* Sr3HfRuO7 [I4mm], +1.6% biaxial strain in the (001) plane: GGA-PBE (remark: doubtful) magnetization M 0.18 μB/atom
* plattnerite (PbO₂), uniaxially strained by -2% along [001]: GGA-PBE E_strain 3.067 meV per atom, uniaxial stress (+ tensile, − compressive) -3.223 GPa
* Ta2Nb2AsP3 [C2], -1% uniaxial strain along [100]: r²SCAN a-axis lattice constant 4.706 angstrom, unit-cell parameter b 11.55 angstrom, lattice parameter c 4.754 angstrom, ρ 9.196 g/cm^3, mean nearest-neighbor separation 2.530 angstrom, shortest bond length from P to its first coordination sphere 2.517 angstrom
* chlorargyrite (AgCl), (110)-plane biaxial strain: -1.5%: LDA calculated electronic band gap 0.55 eV; vs experimental value: unstrained AgCl (Fm-3m): band gap = 3.25 eV
* ZnSiPSb [R3m]: PET-MAD-S 1.6 (machine-learned potential) volume per atom 23.3 Å³ per atom
* W₂Mo [Cmme], (001)-plane biaxial strain: +1.2%: LDA volume per atom 15.6 Å³ per atom
* tetragonal BaO₂ [I4/mmm]: LDA (VWN) effective mass of electrons 0.56 m_0
* Mn₆RuPtN₂ [P4/mmm], (001)-plane biaxial strain: +1.5%: r²SCAN magnetization M 1.91 μB/atom
* InS [C2/m]: SCAN (remark: doubtful: it includes the strain energy of another functional's geometry) ΔE relative to P-6m2 20.11 meV per atom
* Ni2Ge [P63/mmc]: GGA-PBEsol volume per atom 11.4 Å³ per atom
* Sc2HgO2Te2 [R3m]: PBE+D3(BJ) ΔEf -1.31 eV atom⁻¹
* CsAlH₄ [Pnma]: GGA-PBE ρ 2.263 g/cm^3, mean nearest-neighbor separation 1.879 angstrom, a-axis lattice constant 9.972 angstrom, lattice parameter c 7.948 angstrom, shortest Al nearest-neighbor distance 1.635 angstrom; vs experimental value: a = 9.885, b = 6.159, c = 7.918 Å (neutron powder diffraction, on the paper's own axes)
* Zr5Bi3P [P63/mcm]: MACE-MPA-0 (machine-learned potential) ΔEf -0.66 eV atom⁻¹
* RuNi [P-3m1]: MACE-MPA-0 (machine-learned potential) volume per atom 12.6 Å³ per atom
* TaGe [Fm-3m], at the lattice parameters of HfGe: r²SCAN density of states within about 0.2 eV of the Fermi energy 0.651 states/eV per atom
* ScIn₂AlO₆ [R3]: SevenNet-l3i5 (machine-learned potential) Voigt–Reuss–Hill shear modulus 73.64 GPa, VRH Young's modulus 192.9 GPa, elastic constant C11 295.6 GPa, elastic constant C12 143.1 GPa, elastic constant C13 105.8 GPa, elastic constant C33 239.2 GPa
* GaAlO₃ [Cm]: GGA-PBE ΔEf -2.39 eV atom⁻¹
* MnFeCo₂Ni₄ [P-4m2]: PET-OMat-S (machine-learned potential) compression modulus 175 GPa
* CuZnO₂ [Pmc2₁]: GGA-PBE ΔEf -0.84 eV atom⁻¹
* Ca₃Hf₃Si₂C₂ [P-4m2]: SCAN density of states within about 0.2 eV of the Fermi energy 0.471 states/eV per atom
* Si₄GeC₃ [Cm], uniaxially strained by -1.5% along [010]: GGA-PBE (remark: doubtful) E_strain 2.680 meV per atom
* CrNbN2 [R-3m]: r²SCAN magnetization M 0.48 μB/atom
* Pt₂CuAl [P4/mmm], under uniaxial strain of +3.6% in the [001] direction, other dimensions fixed: LDA (remark: doubtful) Fermi-surface average of vF 5.501 10⁵ m/s
* SnSi₂Ge₃ [Cc], (001)-plane biaxial strain: +0.75%: GFN1-xTB (tight binding) E_strain 1.232 meV per atom, half-trace of the in-plane stress tensor (compression negative) 1.060 GPa